AuSe$_{2}$Br$_{6}$ in P$\bar{1}$, at 3 GPa by r2SCAN+D3(BJ) => calculated VBM–CBM gap 0.00 eV
Ti$_{2}$AlC MAX phase in P6$_{3}$/mmc, +4.5% biaxial strain in the (10-10) plane by DFT-PBEsol => calculated VBM–CBM gap 0.00 eV [expt.: unstrained Ti2AlC (MAX phase, P63/mmc): band gap 0 eV (a metal, no gap)]
GaIn5As3Sb3 in Pmm2, +3.6% uniaxial strain along [100] by DFT-r2SCAN (remark: doubtful: the gap is so narrow that the bands may be crossed or inverted) => calculated VBM–CBM gap 0.07 eV
indium bismuth selenide (In$_{2}$BiSe) in Cmmm by DFT-HSE06 => calculated VBM–CBM gap 0.00 eV
chromium ruthenium phosphide (CrRuP) in Pnma, +2.4% biaxial strain in the (001) plane by DFT-HSE06 => calculated VBM–CBM gap 0.23 eV
SnHgSeTe in I-4m2 by DFT-PBEsol => calculated VBM–CBM gap 0.00 eV
niobium chromium carbide (Nb$_{3}$CrC$_{3}$) in R3m by SCAN => calculated VBM–CBM gap 0.00 eV
Ni-Pt compound NiPt$_{5}$ in P4/mmm by PBEsol+DMFT => calculated VBM–CBM gap 0.00 eV
ordered Mg$_{0.2}$Zn$_{0.8}$S$_{0.6}$Se$_{0.4}$ in I$\bar{4}$m2 by DFT-HSE06 => calculated VBM–CBM gap 3.21 eV
uranium gold silicide (UAu$_{2}$Si$_{2}$) in P4/nmm by HISS (remark: not the ground state) => calculated VBM–CBM gap 0.00 eV [expt.: UAu2Si2 (I4/mmm): band gap 0 eV (a metal, no gap)]
ruthenium tungsten oxide (RuWO$_{5}$) in C2/c by PBEsol+DMFT => calculated VBM–CBM gap 0.00 eV
Cl in Pbca by DFT (LDA) (remark: doubtful: it relaxed to a cell whose proportions differ from the given one's by over 8%) => calculated VBM–CBM gap 1.41 eV
ZrSeTe in I2$_{1}$2$_{1}$2$_{1}$, +0.5% uniaxial strain along [010] by GW (G0W0 from HSE06) => calculated VBM–CBM gap 2.27 eV
gamma-glycine (C$_{2}$H$_{5}$NO$_{2}$) in P3$_{1}$, at 2 GPa by HSE06+D3 => calculated VBM–CBM gap 6.88 eV [expt.: C2H5NO2 (P31) at ambient pressure: optical gap 4.86 eV (UV-vis transmission)]
PbNb2O6 in Pmma by M08-SO => calculated VBM–CBM gap 5.97 eV
NbMo$_{3}$Se$_{3}$Te$_{5}$ in P3m1 by LDA+SOC => calculated VBM–CBM gap 0.00 eV
potassium copper gold chloride (K$_{2}$CuAuCl$_{6}$) in I4/mmm by DFT-HSE06 => calculated VBM–CBM gap 0.64 eV
Th-Bi compound ThBi in R$\bar{3}$m by HSEsol+SOC => calculated VBM–CBM gap 0.00 eV
MgCo$_{2}$AsP in Fmm2, I4mm order by r2SCAN+rVV10 => calculated VBM–CBM gap 0.00 eV
LaPt2P in Cmmm by DFT-HSE06 => calculated VBM–CBM gap 0.00 eV
Au4Sn2BiSb in F222 by DFT-PBEsol => calculated VBM–CBM gap 0.00 eV
Cu$_{3}$AsS$_{3}$Se in Cm, -2.25% biaxial strain in the (010) plane, other dimensions held by DFT-HSE06 (remark: doubtful) => calculated VBM–CBM gap 0.60 eV
lanthanum cerium iridium selenide (LaCe$_{5}$IrSe$_{2}$) in Amm2 by DFT-HSE06 => calculated VBM–CBM gap 0.00 eV
trirutile-type Li$_{2}$TiF$_{6}$, +2.4% biaxial strain in the (100) plane by evGW0@r2SCAN (remark: doubtful: the cell may not be fully relaxed) => calculated VBM–CBM gap 9.58 eV